Calculated properties

formula; space group; case; theory; remark; atomic volume [Å3/atom]; expt.
calcite CaCO3; R-3c; -; r²SCAN; -; 12.3; volume 12.27 Å³/atom (diffraction)
InGaNSb; R3m; ε_biax = +2.4% in the (0001) plane; PBEsol; -; 22.1; -
ilmenite CdSnO3; R-3; -; PBEsol; -; 13.1; -
Ta6GeSi; Pm-3; ε_biax = -0.5% in the (110) plane; SevenNet-0 (machine-learned potential); -; 17.0; -
Ni2ZnGe; Fm-3m; at 1.5 GPa; PBEsol; -; 11.6; -
Ca3Sc2N4; C2/c; -; PET-MAD-S 1.6+D3(BJ) (machine-learned potential); -; 15.5; -
Ba2ZnMoO6; Fm-3m; -; PET-OMat-S (machine-learned potential); -; 13.8; -
LiBGeO4; I-4; -; r2SCAN+D3(BJ); -; 9.9; volume 9.99 Å³/atom (diffraction)
BeFeNi2; P4/mmm; -; PET-OMat-S (machine-learned potential); -; 10.1; -
Mg2SSe; P-4m2; -; PET-MAD-S 1.6+D3(BJ) (machine-learned potential); -; 24.1; -
CdAs2; Pna21; -; r²SCAN; -; 27.5; -
MgO; Fm-3m; ε_biax = +1.2% in the (111) plane; rigid-ion Morse (force field); -; 9.7; unstrained MgO (Fm-3m): volume 9.44 Å³/atom (diffraction)
LaAlGe; I41md; -; r²SCAN; -; 23.6; volume 23.23 Å³/atom (diffraction)
YScAlN3; Imm2; at 12 GPa; PBE; -; 11.1; -
rock-salt InN; Fm-3m; [001] axis strained uniaxially by +1.5%; MACE-MPA-0 (machine-learned potential); -; 13.0; unstrained InN (P63mc): volume 15.39 Å³/atom (diffraction)
tetragonal perovskite BaTiO3; -; -; rigid-ion Morse (force field); doubtful; 12.8; volume 12.86 Å³/atom (diffraction)
weberite-type Ag2CoAlF7; -; -; PBE+U; -; 13.3; -
GaAlPAs; R3m; ε_biax = +0.5% in the (11-20) plane; GFN1-xTB (tight binding); -; 22.4; -
AgCuAu2Sn2; Immm; -; PBE; -; 19.9; -
GeBi2Se2Te2; R3m; -; LDA; -; 28.3; -
SiTeH2; P4/mmm; -; PBE; -; 16.0; -
KNb4O5F; P4/mmm; -; PBEsol; -; 13.0; volume 13.15 Å³/atom (diffraction)
Sr3V2O8; R-3m; +2.4% uniaxial strain along [0001]; r²SCAN; -; 14.2; unstrained Sr3V2O8 (R-3m): volume 14.10 Å³/atom (diffraction)
BiVSe4; Cm; -; LDA; -; 22.7; -